Crystal	Space group	System	Functional	Result	measured
PbF2	Fm-3m	at 20 GPa	DFT (PBE)	cell volume per atom 15 Å^3/atom	PbF2 (Fm-3m) at ambient pressure: volume = 17.46 Å³/atom (diffraction)
Ni3In2S2	R-3m	-	DFT (r2SCAN)	resistivity ρ at 300 K 25 uOhm cm	-